Simulation summary

2H-elemental silicon
functional: HSE06
remark: without LO-TO splitting
top optical phonon: 523 cm⁻¹
lab value: highest zone-centre phonon = 516 cm⁻¹ (4-layer polytype, powder, Raman at room temperature)

cubic VMnGa2 [F-43m]
functional: SG4
remark: without LO-TO splitting
top optical phonon: 266 cm⁻¹

monoclinic indium orthoniobate, at 2 GPa
functional: CHGNet 0.3.0 (machine-learned potential)
remark: without LO-TO splitting
top optical phonon: 699 cm⁻¹
lab value: InNbO4 (P2/c) at ambient pressure: highest zone-centre phonon = 817 cm⁻¹ (powder, Raman spectroscopy)

orthorhombic Al5As2Sb3 [Imm2]
functional: PBEsol
remark: without LO-TO splitting
top optical phonon: 347 cm⁻¹

trigonal NaTl2GaF6 [P-3m1]
functional: PET-MAD-S 1.6 (machine-learned potential)
remark: without LO-TO splitting
top optical phonon: 508 cm⁻¹

orthorhombic scandium sesquiselenide [Immm], +1% uniaxial strain along [010]
functional: r2SCAN
remark: without LO-TO splitting
top optical phonon: 282 cm⁻¹

tetragonal Mn2Ru4Al3In3 [I4/mmm]
functional: PBEsol
remark: without LO-TO splitting
top optical phonon: 304 cm⁻¹

monoclinic V3Ru2Ir [C2/m]
functional: HSE06
remark: without LO-TO splitting
top optical phonon: 287 cm⁻¹